- PbCdS2O6 (space group Pm): revPBE mh* (harmonic average over directions) 1.614 mₑ
- cuprite red copper oxide: LDA+U (remark: without LO-TO splitting) top zone-centre optical mode 683 cm⁻¹ [measured: highest zone-centre phonon = 605 cm⁻¹ (cuprite, single crystal, infrared reflectance with Kramers-Kronig transformation)]
- vacancy-ordered double perovskite potassium hexachlorotitanate(IV): r2SCAN meta-GGA (remark: doubtful: it includes the strain energy of another functional's geometry) ΔHf -2.08 eV atom⁻¹ [measured: formation enthalpy = -1761 kJ/mol (powder, 298.15 K, National Bureau of Standards evaluation of thermochemical measurements)]
- trigonal CdHgZnS3 (cadmium mercury zinc sulfide) (space group P3m1, trigonal), +1% biaxial strain in the (0001) plane: PBE0@PBE calculated min. direct gap 2.072 eV
- 2H-AuAlO2: HSE06 hybrid DFT calculated min. direct gap 2.751 eV
- D022 Mn3Ga (space group I4/mmm): GGA-PBE magnetization M 0.43 μB/atom [measured: saturation moment per atom = 0.1 μB (D0_22)]
- CdSnO2 (space group P4mm): SevenNet-l3i5 (machine-learned potential) (remark: doubtful: it includes the strain energy of another functional's geometry) ΔHf -0.99 eV atom⁻¹
- trigonal TaMoSe4 (tantalum molybdenum selenide) (space group P-3m1, trigonal), +1.5% biaxial strain in the (0001) plane, other dimensions held: GGA-PBE (remark: doubtful) D(E) averaged from about 0.4 eV below to about 0.4 eV above EF 0.348 states/eV per atom
- TiNbAlC (space group P-3m1), +2.4% uniaxial strain along [1-100]: WC (remark: doubtful: the k-mesh, or the interpolation on it, may be too coarse) D(E) averaged from about 0.2 eV below to about 0.2 eV above EF 0.306 states/eV per atom
- Al3As2Sb (space group Cm), on the lattice of Ga3As2Sb: GGA-PBEsol (remark: doubtful) average electron effective mass 0.32 mₑ
- Hg11Ga4P4Cl16 (space group C2/m), -2% uniaxial strain along [001]: r²SCAN+D4 average electron effective mass 0.67 mₑ
- orthorhombic silicon(IV) selenide (space group Ibam, orthorhombic), -1.5% biaxial strain in the (100) plane: PET-OMat-S+D3(BJ) (machine-learned potential) strain energy per atom 2.076 meV atom⁻¹, mean biaxial stress (tension positive) -0.871 GPa
- orthorhombic PbZnSeTe (space group Fmmm, orthorhombic): r2SCAN meta-GGA (remark: doubtful: it includes the strain energy of another functional's geometry) ΔHf -0.12 eV atom⁻¹
- tetragonal strontium magnesium molybdenum oxide (space group I4/m, tetragonal): PET-OMAD-S (machine-learned potential) V/N 12.2 Å³/atom [measured: Sr2MgMoO6 (P-1): volume = 12.29 Å³/atom (diffraction)]
- Mg4ZrSiO8 (space group C2/m): SevenNet-l3i5 (machine-learned potential) bulk modulus B0 140 GPa
- double perovskite Ba2LuNbO6: HSE06@PBE calculated bandgap 4.83 eV